Simulation summary

Calculations on Ca₂Rb₂Cl₅Br (Cmmm) with DFT (PBEsol) yield a lattice constant a of 10.64 Å, a lattice constant b of 11.01 Å, a lattice constant c of 5.315 Å, a density of 2.712 g/cm³, a mean distance to the nearest neighbour of 2.860 Å and a mean distance from Ca to its 6 nearest neighbours of 2.691 Å.
With DFT (PBE), we obtain for cubic perovskite KZnF3 (Pm-3m) a lattice constant a of 4.128 Å. As measured, it has a = 4.05 Å.
Calculations on a N-on-O substitution (6-fold site) in tetragonal TiEuO₃ (16.7% N) with DFT (PBEsol) yield a lattice constant a of 5.373 Å, a lattice constant c of 7.977 Å, a mean distance from the doped site to its 2 nearest neighbours of 1.919 Å and a change in volume per atom of -0.446 %.
With PBE+D3(BJ), we obtain for WNbSe₄ (Pmma) a lattice constant a of 12.61 Å, a lattice constant b of 3.351 Å and a lattice constant c of 5.804 Å.
With DFT (PBEsol), we obtain for Se substituting for Sb (site 1 of 6) in InGaSb2 (C2) (16.7% Se) a lattice constant a of 14.05 Å, a lattice constant b of 6.277 Å, a lattice constant c of 8.957 Å, a mean distance from the doped site to its 4 nearest neighbours of 2.680 Å and a change in volume per atom of -0.587 %.
Calculations on AlCoRu (Cmcm) with DFT (PBEsol) yield a lattice constant a of 4.182 Å, a lattice constant b of 8.506 Å, a lattice constant c of 4.243 Å, a density of 8.229 g/cm³, a mean distance to the nearest neighbour of 2.454 Å and a shortest distance between two atoms of 2.410 Å.
With DFT (PBEsol), we obtain for AlRe₂ (I4/mmm) a lattice constant a of 2.970 Å and a lattice constant c of 9.589 Å. Measurements on it find a = 2.98, c = 9.58 Å (powder).
With PBE+D3(BJ), we obtain for Nb substituting for Mo in TaMoS4 (P-6m2) (1 in 4) a lattice constant a of 3.252 Å, a lattice constant c of 11.97 Å, a mean distance from the doped site to its 6 nearest neighbours of 2.452 Å and a change in volume per atom of 1.199 %.
Calculations on Ta5As4 (I4/m) with DFT (PBEsol) yield a lattice constant a of 9.787 Å and a lattice constant c of 3.390 Å. Experiment gives it a = 9.797, c = 3.43 Å (single crystal, diffraction).
With DFT-LDA, we obtain for a Sn-on-In substitution (site 4 of 5) in GaIn₅P₃As₃ (P3m1) (1 in 20) a lattice constant a of 4.146 Å, a lattice constant c of 20.28 Å, a mean distance from the doped site to its 4 nearest neighbours of 2.561 Å and a change in volume per atom of 0.425 %.
With DFT (PBEsol), we obtain for Ga substituting for Al (next to 6 Al, 6 Ni and 1 Pt) in PtNi3Al4 (R3) (6.25% Ga) a lattice constant a of 6.580 Å, a lattice constant c of 8.115 Å, a mean distance from the doped site to its 13 nearest neighbours of 2.689 Å and a change in volume per atom of 0.037 %.
Calculations on a Zr-on-Ta substitution in TaTiSr₂O₆ (I4/m) (1 in 4) with DFT (PBEsol) yield a lattice constant a of 5.594 Å, a lattice constant c of 7.992 Å, a mean distance from the doped site to its 6 nearest neighbours of 2.070 Å and a change in volume per atom of 0.727 %.